r²SCAN+U predicts that Fe23O25 in P-1 has a volume per atom of 10.3 Å3/atom.
r2SCAN predicts that Pt2Ga3Si in Pn-3m has a volume per atom of 16.9 Å3/atom.
r2SCAN gives Ni2V3N in P4_132 a volume per atom of 10.7 Å3/atom.
r2SCAN predicts that CoFeMg2Ge2 in P-4m2 has a volume per atom of 15.9 Å3/atom.
r²SCAN+rVV10 predicts that Ga2SiTe5 in Pmmn has a volume per atom of 32.4 Å3/atom.
r²SCAN+rVV10 gives Ag5S3 in I4/m a volume per atom of 19.6 Å3/atom.
r²SCAN+rVV10 gives GaC in P-1 a volume per atom of 13.9 Å3/atom.
r2SCAN gives SrCuC in P-1 a volume per atom of 17.6 Å3/atom.
r2SCAN predicts that CuTiLaSi in Cmcm (NSP calculation) has a volume per atom of 20.4 Å3/atom.
r2SCAN gives Li4O in P4/nmm a volume per atom of 13.1 Å3/atom.
r2SCAN predicts that Cu2WBa in Pmmn has a volume per atom of 23.3 Å3/atom.
r²SCAN+U predicts that MoMnY2O6 in P2_1/c has a volume per atom of 12.2 Å3/atom.
r2SCAN gives Li4Ba4BeB29 in P4mm a volume per atom of 10.5 Å3/atom.
r2SCAN predicts that IrSc2O6 in P321 has a volume per atom of 11.7 Å3/atom.
r2SCAN gives Nb3Mo2C in P21/m (no spin) a volume per atom of 15.4 Å3/atom.
r2SCAN predicts that RuAlO4 in Cmmm has a volume per atom of 9.8 Å3/atom.
r2SCAN gives WGa3N5 in Cmc2_1 a volume per atom of 14.2 Å3/atom.
r2SCAN gives ScZrN in P3m1 (no spin) a volume per atom of 16.2 Å3/atom.
r²SCAN+rVV10 gives Mg5SiP2 in P63/mmc a volume per atom of 21.1 Å3/atom.
r²SCAN+rVV10 predicts that NbLaS4 in P2_1/c has a volume per atom of 23.6 Å3/atom.
r2SCAN predicts that Rh3ScO6 in Pc has a volume per atom of 10.4 Å3/atom.
r2SCAN predicts that TlVF3 in P63/mmc has a volume per atom of 16.2 Å3/atom.
r2SCAN gives γ-AgI a volume per atom of 35.5 Å3/atom. Experimentally, it has a volume of 34.31 Å³/atom (diffraction).
r2SCAN predicts that YO2 in I4/mmm has a volume per atom of 12.8 Å3/atom. When YO2 (P21/c) is measured, the volume is 17.16 Å³/atom (diffraction).